formula  symmetry  system  functional  remark  result  experiment
Gd2Ni2O5  Ima2  -  r2SCAN+U  -  enthalpy of formation -2.51 eV per atom  -
Tb2Ir2Ge  C2/c  -  r2SCAN meta-GGA  -  enthalpy of formation -0.97 eV per atom  -
Na4UMo4O16  I41/a  (100) surface  r2SCAN meta-GGA  -  surface energy σ 0.49 J m⁻²  -
Sr2La2O5  Cmce  -  r2SCAN+rVV10  -  volume 15.8 A^3/atom  -
dicobalt silicide (Co2Si)  Amm2  -  r2SCAN meta-GGA  -  enthalpy of formation -0.25 eV per atom  Co2Si (Pnma): formation enthalpy = -0.4049 eV/atom (298 K)
Fe3Ni4Ga  I4/mmm  -  r2SCAN meta-GGA  -  incompressibility 188 GPa  -
Ta2CuGa3(10-10)  P63/mmc  -  DFT (PBEsol)  -  electron work function 4.57 eV  -
YTeF  Cmcm  (010) surface  r2SCAN meta-GGA  -  ionization energy 4.46 eV  -
LuZnFeO4  R3m  -  r2SCAN+U  -  net spin moment 0.00 μ_B/atom  -
HfZr3(20-21)  P63/mmc  -  r2SCAN meta-GGA  on (20−21), next to Zr  kinetic barrier to dissociation of surface-bound H2 with the r2SCAN meta-GGA 0.02 eV; DFT-r2SCAN transition-state energy for bond cleavage in H2 -0.48 eV  -
HgGa2Se2(0001)  R-3m  -  r2SCAN+rVV10  -  E_vac − E_CBM (semilocal DFT) 4.17 eV; semilocal ionisation potential IP = E_vac − EV 5.52 eV  -
Sr2AuP  P21/m  Co incorporated on the Au sublattice (Co_Au)  the study of a defect (r2SCAN+rVV10, against HSE06's band edges)  -  defect formation energy E_f (EF at midgap, most favorable chemical potentials) 1.52 eV  -
Ba2(C3O3N3)(OCN)  P-1  -  PBEsol ΔSCF, scaled to measurement  -  est. first 4f-to-5d transition energy of Ce(III) in absorption 3.93 eV  -
Pb2TiO4  Pnma  -  r2SCANh  -  enthalpy of formation -2.06 eV per atom  -
Mn6AlGe  P4/mmm  -  r2SCAN+rVV10  -  volume 12.9 A^3/atom  -
Cs8K8Pb15PdCl48  P1  -  r2SCAN+rVV10  -  calculated density 4.02 g/cm^3; formation energy ΔEcp relative to the most competing phases 39 meV atom⁻¹; cohesive energy per atom 3.36 eV per atom  -